Computed values

formula, symmetry, theory, remark, result, measured
La2MgO4, Cmce, r2SCAN meta-GGA, -, calculated minimum vertical gap between the valence and conduction bands 3.63 eV, -
zinc nickel oxide (ZnNi4O5), "Immm, orthorhombic", r²SCAN+U, -, calculated minimum vertical gap between the valence and conduction bands 2.81 eV, -
zinc disulfate (ZnS2O7), "P-1, triclinic", r2SCAN meta-GGA, -, calculated minimum vertical gap between the valence and conduction bands 5.64 eV, -
Ag3SiF7, "Cm, monoclinic", r2SCAN meta-GGA, -, calculated minimum vertical gap between the valence and conduction bands 1.96 eV, -
CaAl2Si6O16, P1, r2SCAN meta-GGA, -, calculated minimum vertical gap between the valence and conduction bands 5.26 eV, -
barium tetragermanate (BaGe4O9), "P321, trigonal", r2SCAN meta-GGA, -, calculated minimum vertical gap between the valence and conduction bands 4.04 eV, -
Ag2HgSnS4, Pmn21, r²SCAN+rVV10, -, calculated minimum vertical gap between the valence and conduction bands 0.35 eV; calculated band gap with SOC 0.34 eV, band gap = 1.32 eV (wurtzite-stannite)
NbSmNaKO5, "P4/nmm, tetragonal", r2SCAN meta-GGA, 4f levels left out, calculated minimum vertical gap between the valence and conduction bands 3.94 eV, -
BaPtP2O8, "C2/m, monoclinic", r2SCAN meta-GGA, -, calculated minimum vertical gap between the valence and conduction bands 2.36 eV; calculated band gap with SOC 2.15 eV, -
CaHf(BO3)2, R-3, r2SCAN meta-GGA, -, calculated minimum vertical gap between the valence and conduction bands 5.71 eV; calculated band gap with SOC 5.69 eV, -
Nb2LaRb2O7Cl, "P4/mmm, tetragonal", r2SCAN meta-GGA, -, calculated minimum vertical gap between the valence and conduction bands 2.14 eV, -
C4H8BNaO4, C2/c, r²SCAN+rVV10, -, calculated minimum vertical gap between the valence and conduction bands 4.90 eV, -
copper indium gallium selenide (Cu2InGaSe4), "I-4, tetragonal", r2SCAN meta-GGA, -, calculated minimum vertical gap between the valence and conduction bands 0.31 eV, -
mercury zinc sulfide (HgZn3S4), "P-43m, cubic", r2SCAN meta-GGA, -, calculated minimum vertical gap between the valence and conduction bands 1.73 eV; calculated band gap with SOC 1.72 eV, -
delafossite CuNdO2, -, r2SCAN meta-GGA, 4f levels left out, calculated minimum vertical gap between the valence and conduction bands 2.73 eV, optical gap = 3.14 eV (powder)
strontium calcium rhodium oxide (Sr7CaRh2O12), "R32, rhombohedral", r2SCAN meta-GGA, -, calculated minimum vertical gap between the valence and conduction bands 0.12 eV, -
ZnAlF5, Immm, r2SCAN meta-GGA, -, calculated minimum vertical gap between the valence and conduction bands 6.44 eV, -
titanium vanadium oxide (TiV2O6), "Cm, monoclinic", r²SCAN+U, -, calculated minimum vertical gap between the valence and conduction bands 1.20 eV, -
gold indium chromium sulfide (AuInCr4S8), "F-43m, cubic", r2SCAN meta-GGA, -, calculated minimum vertical gap between the valence and conduction bands 0.38 eV; calculated band gap with SOC 0.33 eV, -
strontium calcium copper fluoride (SrCa2CuF8), "P-1, triclinic", r2SCAN meta-GGA, -, calculated minimum vertical gap between the valence and conduction bands 2.17 eV, -
potassium neodymium palladium oxide (KNdPdO3), "C2/m, monoclinic", r2SCAN meta-GGA, 4f levels left out, calculated minimum vertical gap between the valence and conduction bands 1.20 eV, -
TaLiSiO5, "C2/c, monoclinic", r2SCAN meta-GGA, -, calculated minimum vertical gap between the valence and conduction bands 4.34 eV; calculated band gap with SOC 4.29 eV, -
Mg3BN3, P4/mmm, r2SCAN meta-GGA, -, calculated minimum vertical gap between the valence and conduction bands 0.88 eV, -
GeSb4S7, "P-3m1, trigonal", r²SCAN+rVV10, -, calculated minimum vertical gap between the valence and conduction bands 0.57 eV; calculated band gap with SOC 0.49 eV, -